r²SCAN run on Ba1 Mn2 O11 Ru4 (P6₃mc) finished: net moment = 0.11 μB/atom
HSE run on Pt₂S₃ (platinum sesquisulfide) (Pmmn) finished: computed band gap = 0.00 eV
r²SCAN run on Fe8 Th1 Y3 (R3m) finished: net moment = 1.27 μB/atom
r²SCAN run on cubic perovskite BZO finished: computed least direct gap = 3.96 eV; vs measured: smallest direct gap = 4.89 eV (cubic perovskite, UV-visible transmittance)
r2SCAN+U run on TlCu(CO3)(OH) (P63/m) finished: energy of formation = -1.20 eV/atom
r2SCAN+rVV10 run on Li1 Nb1 Rb2 Se4 (Fddd) finished: net moment = 0.00 μB/atom
r²SCAN run on La2 Pt1 (P4/mmm) finished: energy of formation = -0.78 eV/atom
r2SCAN+U+rVV10 run on Cu1 Na4 O3 (Cc) finished: shear modulus = 17 GPa, Young's modulus = 47 GPa